Calculated properties

Task: estimate the PBEsol result for N3ScZr2 [C2/m].
Answer: DOS near EF (about ±0.4 eV) 0.273 states/eV per atom

Q: What does HISS+SOC give for Ge3PbSi2 [P3m1] (at the lattice parameters of SnSi2Ge3)?
A: The DOS near EF (about ±0.4 eV) is 0.097 states/eV per atom.

Task: estimate the r2SCAN result for NiMo3Se8 [R-3] (remark: doubtful).
Answer: DOS near EF (about ±0.4 eV) 0.233 states/eV per atom, near-EF spin polarization -74.27 % and largest local magnetic moment (spin contribution) 1.796 Bohr magnetons

Q: What does vdW-DF-C09 give for PTaTe [C2/m]?
A: The DOS near EF (about ±0.4 eV) is 0.440 states/eV per atom.

Task: estimate the MGGAC result for Cl6Cs2CuPd [I4/mmm].
Answer: DOS near EF (about ±0.4 eV) 0.252 states/eV per atom

Task: estimate the WC result for Cu2V [Cmcm].
Answer: DOS near EF (about ±0.4 eV) 0.912 states/eV per atom

Q: What does r2SCAN+D3(BJ) give for RuO2 [P42/mnm]?
A: The DOS near EF (about ±0.4 eV) is 0.597 states/eV per atom, the ħω_p (directional average) is 3.466 eV, the unscreened plasma energy in the basal plane is 3.520 eV, the ωp ∥ c is 3.353 eV, the ρ0λ averaged over transport directions is 13.93 10⁻¹⁶ Ω m² and the resistivity–mean free path product in the basal plane is 13.57 10⁻¹⁶ Ω m².
Experiment gives RuO2 (P42/mnm) a plasma energy of 5.22 eV (Drude term of Drude-Lorentz fit, bulk) and a plasma energy of 3.16 eV (in the basal plane, reflectivity).

Q: What does LDA give for CSi3 [Pmmn]?
A: The DOS near EF (about ±0.4 eV) is 0.122 states/eV per atom and the ω_max(Γ) of the simulation cell is 795.7 cm^-1.

Q: What does LDA give for HfZrNi4B4 [Cmmm]?
A: The DOS near EF (about ±0.4 eV) is 0.562 states/eV per atom.

Q: What does HSEsol give for HfIr6Sc4Ti [C2/m] ((100) in-plane biaxial strain of +0.5%)?
A: The DOS near EF (about ±0.4 eV) is 0.257 states/eV per atom, the strain-induced change in total energy is 1.022 meV atom⁻¹ and the mean in-plane normal stress in the tension-positive convention is 1.992 GPa.

Task: estimate the r2SCAN result for Ni4PdSc [F-43m].
Answer: DOS near EF (about ±0.4 eV) 1.160 states/eV per atom

Task: estimate the optB88-vdW result for Ga3HfRh6Zr2 [Immm] (pressurized to 5 GPa).
Answer: DOS near EF (about ±0.4 eV) 0.304 states/eV per atom

Q: What does PBEsol give for Co2Ni3RhZn6 [Immm]?
A: The DOS near EF (about ±0.4 eV) is 0.725 states/eV per atom, the polycrystalline shear modulus in the Voigt-Reuss-Hill approximation is 74.23 GPa, the polycrystalline Young's modulus (Hill) is 196.2 GPa, the ω_max(Γ) of the simulation cell is 283.7 cm^-1, the E_mix (ref. RhNiZn2 and CoNiZn2, both Fm-3m) is 4.021 meV atom⁻¹ and the ν_VRH is 0.321.

Task: estimate the HSE12s result for AgPd4Pt4 [I4/mmm].
Answer: DOS near EF (about ±0.4 eV) 0.789 states/eV per atom and E_mix (ref. Pt8Ag and Pd8Ag, both I4/mmm) -23.49 meV atom⁻¹

Q: What does r2SCAN+D3(BJ) give for Ca2MgPd2 [C2/m]?
A: The DOS near EF (about ±0.4 eV) is 0.400 states/eV per atom.

Task: estimate the r2SCAN result for AgIn2Sn2 [Fmm2].
Answer: DOS near EF (about ±0.4 eV) 0.427 states/eV per atom

Task: estimate the PBEsol result for NbPd4Ta [C2/m].
Answer: DOS near EF (about ±0.4 eV) 0.617 states/eV per atom, ω_max(Γ) of the simulation cell 221.5 cm^-1 and E_mix (ref. TaPd2 and NbPd2, both Immm) 0.652 meV atom⁻¹

Task: estimate the PBEsol result for SnPb5Si4Ge2 [Cm].
Answer: DOS near EF (about ±0.4 eV) 0.116 states/eV per atom, ω_max(Γ) of the simulation cell 358.1 cm^-1 and E_mix (ref. Sn3Si2Ge and Pb3Si2Ge, both Imm2) 10.91 meV atom⁻¹

Q: What does optB88-vdW give for TaIr2Au [Immm]?
A: The DOS near EF (about ±0.4 eV) is 0.632 states/eV per atom.

Q: What does LDA give for rock-salt NSc?
A: The DOS near EF (about ±0.4 eV) is 0.045 states/eV per atom.

Q: What does HSE06 give for AlGeNi2 [P4/mmm]?
A: The DOS near EF (about ±0.4 eV) is 0.215 states/eV per atom and the ω_max(Γ) of the simulation cell is 319.2 cm^-1.

Task: estimate the optB88-vdW result for Al2CuGaLa [Fmm2].
Answer: DOS near EF (about ±0.4 eV) 0.321 states/eV per atom

Q: What does SCAN give for Ge3Sn [Cm]?
A: The DOS near EF (about ±0.4 eV) is 0.049 states/eV per atom.

Task: estimate the SOGGA result for AgCuInY [Imm2].
Answer: DOS near EF (about ±0.4 eV) 0.359 states/eV per atom